Simulation summary

crystal, symmetry, system, observed, functional, remark, top zone-centre optical mode [cm-1]
Zn2KBSe3Cl2, R32, -, -, GGA-PBEsol, without LO-TO splitting, 748
PtRhFeV, Pmmm, -, -, PET-OMat-S (machine-learned potential), without LO-TO splitting, 222
AlZn2CuS4, I-42m, -, -, r²SCAN, without LO-TO splitting, 435
Ni2FeMn3, P4/mmm, +3% (110) biaxial strain, -, SevenNet-l3i5 (machine-learned potential), without LO-TO splitting, 268
RhAgCs2Cl6, P-3m1, -, -, r²SCAN, without LO-TO splitting, 298
scheelite-type ZrSiO4, -, "ε_biax = +2.4% in the (001) plane, all other strains zero", "unstrained ZrSiO4 (I41/a): highest zone-centre phonon 887 cm⁻¹ (298 K, Raman)", PET-OMAD-S+D3(BJ) (machine-learned potential), without LO-TO splitting, 820
Li3NaB2F10, C2/m, +1% (001) biaxial strain, -, r²SCAN, without LO-TO splitting, 1091
Cs2RbTlCl4, I4/mmm, "+2% uniaxial strain along [001], other dimensions held", -, r²SCAN, without LO-TO splitting, 134
SnHf2, Cmmm, -, -, optB88-vdW, without LO-TO splitting, 164
Si2S, Cmcm, at a pressure of 2 GPa, -, vdW-DF-C09, without LO-TO splitting, 559
MoSTe, P-6m2, -, -, rVV10, without LO-TO splitting, 407
InSCl, P21/m, -, -, r²SCAN+D3(BJ), without LO-TO splitting, 365
GaHg2Ca3, P4/mmm, -, -, DFT-LDA, without LO-TO splitting, 188
Bi3AsS2Se4, Cm, -, -, r²SCAN+D3(BJ), without LO-TO splitting, 244
VSiGe, P3212, -, -, GGA-PBEsol, without LO-TO splitting, 365
Li7O2I3, I4/mmm, -, -, vdW-DF3-opt1, without LO-TO splitting, 583
RuNbSi, P4/nmm, -, -, MACE-MPA-0 (machine-learned potential), without LO-TO splitting, 359
SiGe, P63mc, +1% (10-10) biaxial strain, "Si0.5Ge0.5 (diamond-type random alloy, Fd-3m): highest zone-centre phonon 490 cm⁻¹ (film, 300 K, Raman scattering)", Tersoff (force field), without LO-TO splitting, 443
K2RbCsI4, P2/m, -, -, r²SCAN+D3(BJ)-ATM, without LO-TO splitting, 118
BSiPN4, R3, -, -, PET-OMat-S (machine-learned potential), without LO-TO splitting, 1358
CrNb3C4, Pm-3m, "ε_biax = +2% in the (001) plane, all other strains zero", -, GGA-PBEsol, without LO-TO splitting, 624
AlBSb2, P-4m2, -, -, GGA-PBEsol, without LO-TO splitting, 517
Ca2CdRbCsO4, Cm, -, -, GGA-PBEsol, without LO-TO splitting, 429
LaHgSbO, P4/nmm, -, -, HSE, without LO-TO splitting, 357